Within OFR2, Al₂InNAs₂ in No. 156 (remark: doubtful: it includes the strain energy of another functional's geometry) is found to have a ΔH_f of -0.28 eV atom⁻¹.

Mg2Fe3In in R-3m was studied in HSE06 (remark: doubtful: it includes the strain energy of another functional's geometry), where its ΔH_f equals 0.17 eV atom⁻¹.

Within PBEsol, BaYCo2O5 in P4/mmm (spins ferromagnetic) (remark: doubtful) is found to have a ΔH_f of -2.15 eV atom⁻¹. When BaYCo2O5 (P4/mmm) is measured, the formation enthalpy is -2044 kJ/mol (with 5.018 oxygen atoms per formula unit, at 298 K, by solution calorimetry).

SrSnO2Br2 in P4mm was studied in PBEsol (remark: doubtful: it includes the strain energy of another functional's geometry), where its ΔH_f equals -1.62 eV atom⁻¹.